Calculated properties

Li4NiPdAs4 (C2/m), +1% isotropic strain within the (001) plane by LDA → electronic DOS in a window of about ±0.2 eV centered on the Fermi energy 0.208 states/eV per atom, strain energy 1.274 meV/atom, mean in-plane stress σ_∥ (positive = tensile) 1.234 GPa
MgGa2GeN4 (Pmm2), -2% isotropic strain within the (001) plane by GGA-PBEsol → V/N 11.4 Å³ per atom
IrCuAl2 (P4/mmm), at p = 4 GPa by GGA-PBEsol → lattice constant a 2.947 Å, unit cell dimension c 5.926 Å, density ρ 9.992 g/cm3, average nearest-neighbor distance ⟨d_NN⟩ 2.547 Å, smallest first-neighbour distance of iridium 2.577 Å, longest Ir–neighbour distance in the first coordination sphere 2.577 Å
NiPd (R-3m) by GGA-PBE → magnetization M 0.50 μB/atom
NiPb2 (Pnnm) by GGA-PBE (remark: without LO-TO splitting) → top zone-centre optical mode 187 cm⁻¹
In2YAlN4 (P3m1) by SevenNet-0 (machine-learned potential) (remark: without LO-TO splitting) → top zone-centre optical mode 636 cm⁻¹
zinc-blende beryllia, +1.6% (111) biaxial strain, out-of-plane dimension fixed by GGA-PBE → strain energy 5.637 meV/atom, mean in-plane stress σ_∥ (positive = tensile) 8.251 GPa
Ga2SbB3N6 (P3m1) by GGA-PBE → lattice constant a 2.892 Å, unit cell dimension c 15.81 Å, density ρ 5.475 g/cm3, average nearest-neighbor distance ⟨d_NN⟩ 1.716 Å
TiPdSn (F-43m), on the lattice of HfPdSn by GGA-PBEsol → bulk elastic modulus 94 GPa
PtGa4 (Fmmm) by PET-OMat-S (machine-learned potential) (remark: doubtful: it relaxed to a cell whose proportions differ from the given one's by over 8%) → V/N 19.6 Å³ per atom
Mo2SeS3, sheet, +2.4% uniaxial strain along a shortest lattice vector by GLLB-SC → CBM effective mass 0.44 m_e
MoWB8 (C2/m), +2.4% uniaxial strain along [001], other dimensions held by PET-MAD-S 1.6 (machine-learned potential) → strain energy 11.58 meV/atom, uniaxial stress (+ tensile, − compressive) 17.36 GPa
ordered Sc0.5In0.25Al0.25N (P2/m) by LDA (remark: doubtful) → directional harmonic mean hole mass ⟨1/m_h*⟩⁻¹ 0.446 m_e
diamond-cubic Ge (Fd-3m) by PBE+D3(BJ) → empirical Vickers hardness estimate 6.869 GPa, longitudinal sound speed in the polycrystalline material 4.900 km s⁻¹, speed of sound (shear waves, polycrystal) 2.972 km s⁻¹, Debye temperature (elastic) 341.8 K [experimental value: Knoop hardness = 780 kgf/mm² (diamond, 300 K), longitudinal speed of sound = 5400 m/s, or 5.4 km/s (low frequency), transverse speed of sound = 3.1 km/s (293 K), Debye temperature = 360 K (diamond type)]
RbNaCO3 (P3m1), -0.5% [0001] uniaxial strain by PET-OMAD-S (machine-learned potential) → V/N 15.7 Å³ per atom
CSi9 (I-4) by GGA-PBEsol → speed of sound (shear waves, polycrystal) 5.372 km s⁻¹, Debye temperature (elastic) 681.3 K
LiPdSi2 (Cmcm), with the lattice vectors of LiNiSi2 by LDA → electronic DOS in a window of about ±0.2 eV centered on the Fermi energy 0.324 states/eV per atom
ordered Mg0.5Hg0.5Se0.5Te0.5 (R3m) by GW (G0W0 from PBEsol) → calculated E_g (direct) 0.839 eV
RuPdGe2 (Pmn21), +1.5% biaxial strain in the (100) plane by r²SCAN → longest Pd–neighbour distance in the first coordination sphere 2.622 Å, strain perpendicular to the (100) plane -1.511 %
PbO, sheet by WC → E_vac − E_VBM 4.26 eV
Mo4STe7 (P3m1), +2.25% shear strain between [1-100] and [11-20] by rev-vdW-DF2 → average nearest-neighbor distance ⟨d_NN⟩ 2.674 Å, smallest first-neighbour distance of tellurium 2.713 Å, longest Te–neighbour distance in the first coordination sphere 2.748 Å
stannic oxide (P3221) by GGA-PBEsol → lattice constant a 5.226 Å, unit cell dimension c 6.257 Å, density ρ 5.072 g/cm3, average nearest-neighbor distance ⟨d_NN⟩ 1.957 Å [experimental value: SnO2 (P42/mnm): density = 7 g/cm³ (288 to 298 K)]
α-quartz germanium oxide by GGA-PBE → V/N 14.4 Å³ per atom [experimental value: volume = 13.54 Å³/atom (298 K, diffraction)]
Ba2RuTaO6 (P4/mmm) by r²SCAN → E_f -2.71 eV atom⁻¹